Computed values

Task: estimate the HSE06 result for B₂PSb (P4̄m2) (remark: without LO-TO splitting).
Answer: top optical phonon 733 cm⁻¹

Q: What does PET-OMat-S+D3(BJ) (machine-learned potential) give for RbCuTe (P6₃/mmc) (remark: without LO-TO splitting)?
A: The top optical phonon is 174 cm⁻¹.

Task: estimate the PET-MAD-S 1.6 (machine-learned potential) result for Cd3HgSTe3 (P3m1) (remark: without LO-TO splitting).
Answer: top optical phonon 261 cm⁻¹

Q: What does r2SCAN give for ZrTiPt2Si2 (P-4m2) (-4.5% biaxial strain in the (001) plane, other dimensions held) (remark: without LO-TO splitting)?
A: The top optical phonon is 389 cm⁻¹.

Q: What does GFN1-xTB (tight binding) give for GeSi₄ (I4̄m2) (at a pressure of 1.5 GPa) (remark: without LO-TO splitting)?
A: The top optical phonon is 453 cm⁻¹.

Q: What does PBEsol give for Ga2AlN3 (P3m1) (-1.5% uniaxial strain along [0001]) (remark: without LO-TO splitting)?
A: The top optical phonon is 762 cm⁻¹.

Task: estimate the PBEsol result for CsRb₃H₄Se₄ (P1) (-3% [100] uniaxial strain, lateral dimensions fixed) (remark: without LO-TO splitting).
Answer: top optical phonon 2279 cm⁻¹

Q: What does r2SCAN+rVV10 give for GeBi2Se4 (R-3m) (remark: without LO-TO splitting)?
A: The top optical phonon is 188 cm⁻¹.

Task: estimate the PET-MAD-S 1.6 (machine-learned potential) result for YWN₃ (Pm) (remark: without LO-TO splitting).
Answer: top optical phonon 924 cm⁻¹

Q: What does LDA+SOC give for PdIn (Pm3̄m) (uniaxial strain ε = +1.5% along [111]) (remark: without LO-TO splitting)?
A: The top optical phonon is 154 cm⁻¹.

Q: What does PBEsol give for Ag₂O₃ (Fdd2) (uniaxial strain ε = +1.5% along [001]) (remark: without LO-TO splitting)?
A: The top optical phonon is 576 cm⁻¹.

Q: What does r2SCAN give for CdBe3S3Se (Pmm2) (+1.5% uniaxial strain along [100]) (remark: without LO-TO splitting)?
A: The top optical phonon is 606 cm⁻¹.

Q: What does PET-OMat-S (machine-learned potential) give for FeGaGe (F4̄3m) (remark: without LO-TO splitting)?
A: The top optical phonon is 209 cm⁻¹.

Q: What does PBEsol give for TiGe (P6₃/mmc) (remark: without LO-TO splitting)?
A: The top optical phonon is 320 cm⁻¹.

Task: estimate the HSE06 result for Ge5SSeTe3 (Cm) (remark: without LO-TO splitting).
Answer: top optical phonon 253 cm⁻¹

Q: What does HSE06 give for ScNi₄In (Cmmm) (remark: without LO-TO splitting)?
A: The top optical phonon is 345 cm⁻¹.

Q: What does r2SCAN give for InB₃P₂Sb₂ (P3m1) (remark: without LO-TO splitting)?
A: The top optical phonon is 692 cm⁻¹.

Q: What does r2SCAN give for Mo₈Pd (I4/mmm) (remark: without LO-TO splitting)?
A: The top optical phonon is 269 cm⁻¹.

Q: What does r2SCAN give for Rb2AgAlCl6 (Fm-3m) (remark: without LO-TO splitting)?
A: The top optical phonon is 326 cm⁻¹.

Task: estimate the PBEsol result for Hg₂CuSbS₄ (I4̄2m) (remark: without LO-TO splitting).
Answer: top optical phonon 288 cm⁻¹

Task: estimate the SevenNet-0 (machine-learned potential) result for LaNb₂Ru₃ (P4/mmm) (ε_biax = +2.4% in the (100) plane, all other strains zero) (remark: without LO-TO splitting).
Answer: top optical phonon 185 cm⁻¹

Q: What does HISS give for trigonal BaSi2 (P-3m1) (remark: without LO-TO splitting)?
A: The top optical phonon is 427 cm⁻¹.
When BaSi2 (orthorhombic, Pnma) is measured, the highest zone-centre phonon is 486 cm⁻¹ (film, Raman microscopy).

Task: estimate the HSE06 result for tetragonal YSi₂ (uniaxial strain ε = +1.5% along [100]) (remark: without LO-TO splitting).
Answer: top optical phonon 439 cm⁻¹

Q: What does PBEsol give for MoAs₂ (C2/m) (remark: without LO-TO splitting)?
A: The top optical phonon is 309 cm⁻¹.

Q: What does r2SCAN+rVV10 give for MoZrSnSe₆ (R3) (remark: without LO-TO splitting)?
A: The top optical phonon is 243 cm⁻¹.

Task: estimate the PBEsol result for HfNb₅C₃N₃ (P3m1) (remark: without LO-TO splitting).
Answer: top optical phonon 741 cm⁻¹

Q: What does HSE06 give for CdLaAuGa (F4̄3m) (remark: without LO-TO splitting)?
A: The top optical phonon is 148 cm⁻¹.

Task: estimate the PBEsol result for BaTa2O6 (P-31m) (+1.6% biaxial strain in the (0001) plane) (remark: without LO-TO splitting).
Answer: top optical phonon 744 cm⁻¹

Task: estimate the PET-OMat-S (machine-learned potential) result for Ru₂AgCu₃ (Amm2) (at a pressure of 3 GPa) (remark: without LO-TO splitting).
Answer: top optical phonon 234 cm⁻¹

Q: What does r2SCAN give for BiSeO (I4/mmm) (remark: without LO-TO splitting)?
A: The top optical phonon is 398 cm⁻¹.

Q: What does HSE12s+SOC give for Cs₂Ag₂TiS₄ (C222) (remark: without LO-TO splitting)?
A: The top optical phonon is 425 cm⁻¹.

Task: estimate the PBEsol result for HgBeZn2S2Se2 (P2) (+3% shear strain between [001] and [010]) (remark: without LO-TO splitting).
Answer: top optical phonon 481 cm⁻¹